DFT results

crystal  symmetry  system  measured  method  remark  result
BaZrWO6  P312  -  -  MS1  -  electron effective mass m* 2.39 mₑ
Ba₃SrNb₂O₉  P3̄m1, trigonal  +3% [112̄0] uniaxial strain  -  DFT-LDA  -  computed smallest direct gap 2.874 eV
V₂NbNi  P4/mmm, tetragonal  -  -  MACE-MPA-0 (machine-learned potential)  -  formation energy per atom 0.00 eV/atom
Cd₃ZnSe₃Te  Pm, monoclinic  -  -  DFT (PBEsol)  without LO-TO splitting  ω_max(Γ) 211 cm^-1
Sc₆SiGeC₂  Fm3̄m, cubic  -  -  r2SCAN meta-GGA  -  length of lattice vector a 8.851 Å; calculated density 3.779 g/cm^3; mean nearest-neighbour distance 2.396 Å; minimum distance from Si to its nearest neighbors 3.129 Å; longest Si–X distance (X = first-shell neighbor) 3.129 Å
VSCl  C2/m, monoclinic  -  -  rVV10  -  net spin moment 0.15 μ_B/atom
Mn₃Ni  Pm3̄m, cubic  -  -  PET-OMat-S (machine-learned potential)  without LO-TO splitting  ω_max(Γ) 257 cm^-1
Ba₂SrWO₆  Fm3̄m, cubic  -  -  DFT (PBEsol)  -  atomic volume 15.7 Å³/atom
Li₂GaBTe₄  I4̄, tetragonal  -  -  DFT (PBEsol)  -  lowest optical phonon frequency at Γ (imaginary shown as negative) 46.98 cm^-1; ⟨ε_∞⟩ 7.853; directionally averaged long-wavelength refractive index 2.802; Δn (n_e − n_o) 0.093
Ga₂Al₂AsBi₃  P3m1, trigonal  with the lattice vectors of Ga₂Al₂AsSb₃  -  BLYP  -  computed electronic band gap 0.00 eV
Hf₄AgCu  P4/mmm, tetragonal  -  -  r2SCAN meta-GGA  -  formation energy per atom -0.13 eV/atom
Sc₂Al₃N₅  Imm2, orthorhombic  -  -  MACE-MPA-0 (machine-learned potential)  -  formation energy per atom -1.46 eV/atom
ReB2  R-3m  -0.8% biaxial strain in the (10-10) plane  -  PET-OMAD-S (machine-learned potential)  without LO-TO splitting  ω_max(Γ) 943 cm^-1
InAl3SbAs3  P3m1  -  -  N12  -  computed electronic band gap 0.53 eV
Rb₂PtS₂  Immm, orthorhombic  -  volume = 26.33 Å³/atom (diffraction)  r2SCAN meta-GGA  -  atomic volume 26.5 Å³/atom
ZrPd₂O₆  P3̄1m, trigonal  +1% [11̄00] uniaxial strain  -  ωB97X  -  computed smallest direct gap 7.729 eV
CsPH₂  Imm2, orthorhombic  -  -  DFT (PBEsol)  -  lowest optical phonon frequency at Γ (imaginary shown as negative) 77.91 cm^-1; ⟨ε_∞⟩ 3.286; directionally averaged long-wavelength refractive index 1.813
AgMnInS₃  P1, triclinic  -  -  DFT (PBEsol)  -  v_t (polycrystal) 1.818 km s⁻¹; Debye temperature from elastic constants 216.9 K
Ti3NbMoAl  I4/mmm  -  -  r2SCAN meta-GGA  -  lowest optical phonon frequency at Γ (imaginary shown as negative) 40.24 cm^-1
CaFe₂HfO₆  R3, rhombohedral  -  -  HSE06+BSE  not the ground state  E_b (lowest direct exciton) 0.676 eV; spectral position of the lowest-energy bright exciton 3.610 eV; 589 nm refractive index with excitonic contributions included 2.233
Zn₂SSe  P4̄m2, tetragonal  (001) in-plane biaxial strain of +1.6%  -  r2SCAN meta-GGA  -  elastic strain energy 2.857 meV per atom; average in-plane stress (tensile positive) 1.334 GPa
Ba₂LaRuO₆  R3̄, rhombohedral  -  -  WC  not the ground state  net spin moment 0.30 μ_B/atom
InGa₂N₂As  Imm2, orthorhombic  -  -  HSE06 hybrid DFT  -  D(E) averaged from about 0.4 eV below to about 0.4 eV above E_F 0.070 states/eV per atom
Ti2Co  I4/mmm  at 2 GPa  -  PET-OMat-S (machine-learned potential)  -  lowest optical phonon frequency at Γ (imaginary shown as negative) 184.9 cm^-1